DFT results

crystal & symmetry & system & functional & remark & volume [Å³ per atom] & expt. \\
\hline
ZrS$_{2}$ (zirconium sulfide) & P4$_{2}$/nmc, #137 & - & SevenNet-l3i5 (machine-learned potential) & - & 21.4 & - \\
SnSSe & P63mc & -1.5% biaxial strain in the (0001) plane & PBE+D3(BJ) & - & 23.7 & - \\
ilmenite-type MnGeO$_{3}$ & - & at 10 GPa & SevenNet-l3i5 (machine-learned potential) & - & 10.4 & MnGeO3 (Pbca) at ambient pressure: volume 12.07 Å³/atom (diffraction) \\
ordered PbSe$_{0.2}$Te$_{0.8}$ & I4/mmm, #139 & - & PET-OMAD-S (machine-learned potential) & - & 32.5 & - \\
gamma-Si$_{3}$N$_{4}$ & - & at 16 GPa & PET-OMat-S (machine-learned potential) & - & 8.0 & Si3N4 (P63/m) at ambient pressure: volume 10.40 Å³/atom (295 K, diffraction) \\
ordered PdGe$_{0.5}$Si$_{0.5}$ & P2$_{1}$/m, #11 & - & MACE-MPA-0 (machine-learned potential) & - & 15.5 & - \\
InGaAsSb & Pmm2 & - & r2SCAN meta-GGA & - & 28.7 & - \\
Ruddlesden-Popper Sr$_{2}$ZrO$_{4}$ & - & -4.5% biaxial strain in the (001) plane & rigid-ion Morse (force field) & - & 14.8 & - \\
Ni-Cu-Al compound NiCuAl & Cm, #8 & +1.2% uniaxial strain along [001] & EAM (force field) & doubtful: it relaxed to a cell whose proportions differ from the given one's by over 8% & 13.2 & - \\
wurtzite CuCl & P63mc & - & PBE+D3(BJ) & - & 19.2 & volume 21.25 Å³/atom (diffraction) \\
ordered In$_{0.5}$Sc$_{0.5}$N & P3m1, #156 & - & MACE-MPA-0+D3(BJ) (machine-learned potential) & - & 14.8 & - \\
SnSi5C6 & C2 & - & GFN1-xTB (tight binding) & - & 11.5 & - \\
GeTiO$_{4}$ & P$\bar{3}$m1, #164 & P-3m1 order with 62% unlike pairs & LDA+U & - & 22.7 & - \\
CaF2-type NiSi$_{2}$ & - & +2.4% uniaxial strain along [001] & GFN1-xTB (tight binding) & - & 15.0 & unstrained NiSi2 (Fm-3m): volume 13.17 Å³/atom (diffraction) \\
TiNbGe$_{4}$ (titanium niobium germanide) & F222, #22 & at 5 GPa & GGA-PBEsol & - & 15.2 & - \\
B1 InN & - & - & r2SCAN meta-GGA & - & 12.6 & InN (P63mc): volume 15.39 Å³/atom (diffraction) \\
Ba-Al compound BaAl$_{2}$ & Fd$\bar{3}$m, #227 & - & SevenNet-l3i5 (machine-learned potential) & - & 26.2 & - \\
AlB$_{3}$As$_{4}$ & Imm2, #44 & at 2 GPa & PBE+D3(BJ) & - & 17.7 & - \\
Mg3ZnO4 & Pmmm & -3% uniaxial strain along [100] & GGA-PBEsol & - & 9.3 & - \\
HCoS$_{2}$ & Cmcm, #63 & - & r2SCAN meta-GGA & - & 13.7 & - \\
ordered MoS$_{1.75}$Se$_{0.25}$ & Pm, #6 & - & GFN1-xTB (tight binding) & doubtful: it relaxed to a cell whose proportions differ from the given one's by over 8% & 18.2 & - \\
zincochromite (ZnCr$_{2}$O$_{4}$) & - & -1.2% biaxial strain in the (001) plane & GGA-PBEsol & not the ground state & 10.1 & unstrained ZnCr2O4 (Fd-3m): volume 10.32 Å³/atom (298 K, diffraction) \\
Pd-Ga compound Pd$_{3}$Ga & Pm$\bar{3}$m, #221 & - & SevenNet-l3i5 (machine-learned potential) & - & 15.2 & - \\
In4PAs3 & Pmm2 & - & PET-MAD-S 1.6 (machine-learned potential) & - & 27.7 & - \\
3R-TaS2 & R3m & - & PBE+D3(BJ) & - & 18.7 & TaS2 (Fmm2): volume 35.06 Å³/atom (diffraction) \\
cinnabar HgTe & - & +0.5% biaxial strain in the (0001) plane & SevenNet-0 (machine-learned potential) & - & 33.3 & unstrained HgTe (F-43m): volume 34.01 Å³/atom (diffraction) \\
hexagonal perovskite CsMgCl$_{3}$ & - & +0.75% uniaxial strain along [0001] & DFT-LDA & - & 26.1 & - \\
SnGeSi$_{2}$O$_{8}$ & Pm, #6 & at 7.5 GPa & rigid-ion Morse (force field) & - & 9.2 & - \\
w-BN & P63mc & -2.4% uniaxial strain along [1-100] & DFT-LDA & - & 5.7 & unstrained BN (F-43m): volume 5.91 Å³/atom (diffraction) \\
Ca$_{2}$Fe$_{2}$GeO$_{7}$ & P$\bar{4}$2$_{1}$m, #113 & - & PBE+U & - & 14.2 & - \\
Ta$_{6}$CN$_{2}$ & C2/m, #12 & +1.2% biaxial strain in the (001) plane & GGA-PBEsol & - & 13.5 & - \\
MgTiNi2Bi2 & R3m & +2% biaxial strain in the (0001) plane & GGA-PBEsol & - & 19.2 & - \\